DFT results

- HRbSn in Ama2, #40, at the lattice parameters of KSnH: r²SCAN calculated smallest direct gap 0.805 eV
- CaI6RbSb in P312, #149, ε_biax = +1.5% in the (0001) plane: r²SCAN calculated band gap 2.79 eV
- Al2CuPt3Y2 in P3m1, #156: PBEsol (remark: without LO-TO splitting) top optical phonon 312 cm-1
- W2Nb2CN3 in Amm2: HSE06 (remark: doubtful: it includes the strain energy of another functional's geometry) energy of formation -0.73 eV/atom
- Ba2Ge6PdPt in Amm2, #38: LDA density of states within about 0.2 eV of the Fermi level 0.335 states/eV per atom
- CaPt3SrZn in R3m, #160, [1-100] axis strained uniaxially by -1.5%: LDA density of states within about 0.2 eV of the Fermi level 0.273 states/eV per atom, energy relative to the unstrained cell 2.326 meV/atom, uniaxial stress, positive in tension -2.813 GPa
- Au3FrSSe in Cm, #8: PBEsol static permittivity 8.9
- Cl8Hg2PdRb2 in C2/m, #12, +1.5% shear, axes [010] and [001]: HSE06 calculated smallest direct gap 3.392 eV
- ordered Cd0.75Zn0.25Te in Amm2, #38, [100] axis strained uniaxially by +1.5%: PBE0-1/3 calculated band gap 2.74 eV
- zinc-blende aluminium phosphide in F-43m, #216: PBEsol volume 20.5 Å³/atom
- Cl6PdTl2 in Fm-3m, #225: PBEsol bulk modulus 20 GPa
- BaSrMgP2 in Cm: r²SCAN static permittivity 15.2
- nickel monosilicide in Pmmn, #59: PET-MAD-S 1.6 (machine-learned potential) volume 11.3 Å³/atom; vs lab value: NiSi (Pnma): volume 12.10 Å³/atom (diffraction)
- S5SeSn3 in Cm, #8: HSEsol calculated smallest direct gap 1.913 eV
- FrTl2NbSe3S in Cm: PBEsol bulk modulus 19 GPa
- diindium selenide in P-3m1, #164, ε_biax = -1% in the (11-20) plane: MACE-MPA-0 (machine-learned potential) energy relative to the unstrained cell 0.960 meV/atom, mean in-plane stress, positive in tension -0.545 GPa
- H2InK in Cmcm, #63: PBEsol elastic Debye temperature 214.9 K
- LaO in Fm-3m: r²SCAN highest zone-centre vibration of the computed cell 339.4 cm⁻¹
- AgCs2F6Na3 in C2, #5: DD-r2SCANH calculated band gap 7.84 eV
- ZrTiNb2Si2 in P4mm: r²SCAN density of states within about 0.2 eV of the Fermi level 0.447 states/eV per atom
- AsB2P in P-4m2, #115, under 16 GPa: LDA (remark: doubtful) static permittivity 9.7
- AsCd2Sb3Sn2 in C2, #5: HSE06 energy of formation -0.11 eV/atom
- Ba3SrGa4Si4 in P-6m2, -1.5% uniaxial strain along [0001]: HISS density of states within about 0.4 eV of the Fermi level 0.338 states/eV per atom, energy relative to the unstrained cell 1.657 meV/atom, uniaxial stress, positive in tension -1.290 GPa
- BiMn4Rh4Sb3 in P-43m, #215: WC density of states within about 0.4 eV of the Fermi level 0.647 states/eV per atom, spin polarisation near the Fermi level 16.30 %, largest spin moment on one atom 3.474 μB